{"compound": "zinc(II) sulfide", "space_group": "P63mc, no. 186", "system": "+4.5% biaxial strain in the (0001) plane", "method": "MACE-MPA-0 (machine-learned potential)", "mean atomic volume [Å³/atom]": 22, "experimental value": "unstrained ZnS (4-layer polytype, P63mc): volume = 19.81 Å³/atom (diffraction)"}
{"compound": "HfSc3", "space_group": "P-6m2", "method": "DFT-PBE", "D(E) averaged from about 0.2 eV below to about 0.2 eV above E_F [states/eV per atom]": 1.766, "⟨v_F⟩ [10⁵ m/s]": 2.112}
{"compound": "Al3PAs2", "space_group": "I-4m2, no. 119", "method": "PBE+D3(BJ)", "formation energy [eV atom⁻¹]": -0.5}
{"compound": "ZrTiN2I2", "space_group": "Pmm2, no. 25", "method": "r2SCAN+rVV10", "harmonic average of the effective mass of holes over crystal directions [m_0]": 0.343}
{"compound": "ordered Sc0.75In0.25N", "space_group": "P4/mmm, no. 123", "method": "DFT-PBEsol", "remark": "without LO-TO splitting", "highest phonon wavenumber at q = 0 (without LO–TO splitting) [cm-1]": 614}
{"compound": "Zn2SnSiO6", "space_group": "R3, no. 146", "method": "DFT-PBE", "electron band mass [m_0]": 0.24}
{"compound": "SnSiCS", "system": "two-dimensional crystal", "method": "DFT-HSE06", "remark": "doubtful", "electron affinity (EA) [eV]": 3.3}
{"compound": "Ti4GaC2Bi", "space_group": "P-6m2, no. 187", "system": "-0.75% uniaxial strain along [0001]", "method": "DFT-PBEsol", "D(E) averaged from about 0.2 eV below to about 0.2 eV above E_F [states/eV per atom]": 0.473}
{"compound": "In4NAs3", "space_group": "Amm2, no. 38", "system": "on the lattice of In4NP3", "method": "DFT (LDA)", "D(E) averaged from about 0.2 eV below to about 0.2 eV above E_F [states/eV per atom]": 0.152}
{"compound": "Fe2CoCu", "space_group": "I4/mmm", "method": "DFT-PBEsol", "calculated E_g [eV]": 0.0}
{"compound": "B2 YZn", "method": "DFT-PBE", "mean atomic volume [Å³/atom]": 22, "experimental value": "volume = 22.90 Å³/atom (diffraction)"}
{"compound": "HfSiC2", "space_group": "P63mc, no. 186", "method": "PET-OMAD-S (machine-learned potential)", "formation energy [eV atom⁻¹]": 0.0}
{"compound": "bismuth sulfide bromide", "system": "two-dimensional crystal", "method": "DFT-PBE", "remark": "doubtful: the k-points may have missed a band edge, or a crossing of bands", "calculated E_g [eV]": 1.8}
{"compound": "Y2InGaO6", "space_group": "P-6m2", "system": "+1% biaxial strain in the (0001) plane", "method": "PET-OMAD-S (machine-learned potential)", "mean atomic volume [Å³/atom]": 13}
{"compound": "MnCoNi6", "space_group": "P4/mmm, no. 123", "method": "MACE-MPA-0 (machine-learned potential)", "mean atomic volume [Å³/atom]": 11}
{"compound": "NaLi2Bi3S6", "space_group": "C2/m", "system": "-1.5% biaxial strain in the (010) plane", "method": "DFT-HSE06", "calculated lowest direct band-gap energy E_dir [eV]": 2.028}
{"compound": "Ca3GeO", "space_group": "Pm-3m, no. 221", "system": "on the lattice of Ca3PbO", "method": "DFT-PBEsol", "lowest Γ-point phonon frequency excluding acoustic modes (imaginary reported as negative) [cm-1]": 81.34}
{"compound": "HfZrNb2S8", "space_group": "P2/m, no. 10", "method": "DFT-PBE", "mean radius of the first coordination shell around the sulfur site [angstrom]": 2.824}
{"compound": "W3MoS6Se2", "space_group": "Imm2, no. 44", "method": "PET-MAD-S 1.6+D3(BJ) (machine-learned potential)", "mean atomic volume [Å³/atom]": 19}
{"compound": "Li4Ni3AlO8", "space_group": "R-3m", "method": "PBE+U", "unit-cell edge length a [angstrom]": 2.875, "c-axis length [angstrom]": 57.63}
{"compound": "Al2RuFeO6", "space_group": "R3, no. 146", "system": "+2.25% biaxial strain in the (0001) plane", "method": "DFT-PBEsol", "remark": "doubtful", "magnetic moment [μB/atom]": 0.3}
{"compound": "Ni3Sn-type Ti3In", "method": "DFT-PBEsol", "remark": "doubtful", "D(E) averaged from about 0.2 eV below to about 0.2 eV above E_F [states/eV per atom]": 0.851}
{"compound": "1T-hafnium disulphide", "method": "DFT (LDA)", "mean atomic volume [Å³/atom]": 21}
{"compound": "TaCoAl2", "space_group": "Fmmm, no. 69", "system": "+1.6% uniaxial strain along [010]", "method": "DFT (LDA)", "calculated E_g [eV]": 0.0}